Calculated properties

HfTiO4 in P2/c was studied in PBEsol, where its cell volume per atom equals 12.6 Å3/atom. Within HSE06@PBE, monoclinic ordered Cd₀.₆₂₅Zn₀.₃₇₅Se in Cm, monoclinic is found to have a calculated bandgap of 1.40 eV. Within MACE-MPA-0 (machine-learned potential), trigonal GaB₂AsSb₂ in P3m1, trigonal (remark: doubtful: it relaxed to a cell whose proportions differ from the given one's by over 8%; without LO-TO splitting) is found to have a highest Γ-point phonon frequency of 454 1/cm. Within PET-OMat-S (machine-learned potential), rhombohedral silver chromium disulfide in R3m, rhombohedral is found to have a cell volume per atom of 18.5 Å3/atom. In the lab, it shows a volume of 18.11 Å³/atom (diffraction).